First-principles data

MACE-MPA-0 (machine-learned potential) predicts that O3-ScNaO₂ has a volume of 12.1 Å³ per atom. When ScNaO2 (R-3m) is measured, the volume is 11.77 Å³/atom (diffraction).
GFN1-xTB (tight binding) gives ordered Sn₀.₁₂₅Si₀.₈₇₅ (space group Cm) (+3% strain applied along the [100] axis) a volume of 23.3 Å³ per atom.
PBE gives zirconium silicon telluride (space group P4/nmm) a volume of 22.9 Å³ per atom. Experimentally, it has a volume of 21.66 Å³/atom (295 K, diffraction).
rev-vdW-DF2 gives 1T-platinum ditelluride (-2% equibiaxial strain in (10-10)) a volume of 25.3 Å³ per atom. Measurements on unstrained PtTe2 (P-3m1) find a volume of 24.43 Å³/atom (diffraction).
PBE+D3(BJ) gives AlBN₂ (space group Cm) a volume of 9.9 Å³ per atom.
LDA predicts that ordered ScGa₀.₅Al₀.₅O₃ (space group R3) has a volume of 10.1 Å³ per atom.
GFN1-xTB (tight binding) predicts that ordered Ga₀.₇₅Al₀.₂₅P₀.₇₅Sb₀.₂₅ (space group Amm2) has a volume of 23.3 Å³ per atom.
PBE+rVV10L gives hcp ruthenium metal a volume of 13.6 Å³ per atom. Measurements on Ru (P63/mmc) find a volume of 13.55 Å³/atom (diffraction).